First-principles data

Compound	Space group	Case	Functional	Result	lab value
orthorhombic Na3Fe2O4	No. 20	transition: Curie	r2SCAN linear response	Weiss temperature from linear-response exchange parameters -688 K; linear-response magnon bandwidth W 102 meV; spin wave stiffness coefficient calculated by the linear-response method 1241 meV Å²	-
triclinic ordered K0.5Na0.5BS2	No. 2	-	r²SCAN	computed bandgap 3.15 eV	-
orthorhombic Zr5SnSb3	No. 63	-	r2SCAN+rVV10	average volume per atom 22.0 Å^3/atom	-
Heusler ScPd2Sn	No. 225	-	r²SCAN	computed bandgap 0.00 eV	band gap 0 eV (a metal, no gap)
Na2CrSe2	Immm	-	r2SCAN+rVV10	theoretical density 3.77 g cm⁻³; formation energy with respect to competing phases 115 meV atom⁻¹; energy of cohesion 3.26 eV atom⁻¹	-
trigonal Li2CoO2(O2)	No. 164	-	r2SCAN+U	maximum on-site magnetic moment 0.33 μB; magnetization 0.20 T; abs(P(E_F)) 100 %; energy gain of the FM state over the most stable alternative spin configuration 97 meV per magnetic atom	-
rhombohedral Na2Mn3Cl8	No. 166	compare: mixture	RPBE against the same mixture	E_RPBE(compound) − E_RPBE(competing-phase mixture) 5 meV atom⁻¹	-
RhO(OH)	P21/c	-	r²SCAN	formation enthalpy -1.02 eV atom⁻¹	-
orthorhombic MnF4	No. 64	-	r2SCAN+U	computed direct band gap 1.60 eV	-
hexagonal CsMgSb	No. 194	-	r2SCAN+rVV10	magnetic moment 0.00 μB per atom	-
cubic Na2MgCuH6	No. 225	-	the learned potential PET-MAD, at its own relaxed structure and not DFT's	MLIP-relaxed volume 10.00 Å^3/atom; E_f (MLIP energies, MLIP-relaxed geometries) -0.101 eV atom⁻¹; ΔE_MLIP vs. competing phases (all phases MLIP-relaxed) 112 meV atom⁻¹	-
L10 Ni2FeGa	-	-	GGA-PBE	average volume per atom 11.8 Å^3/atom	-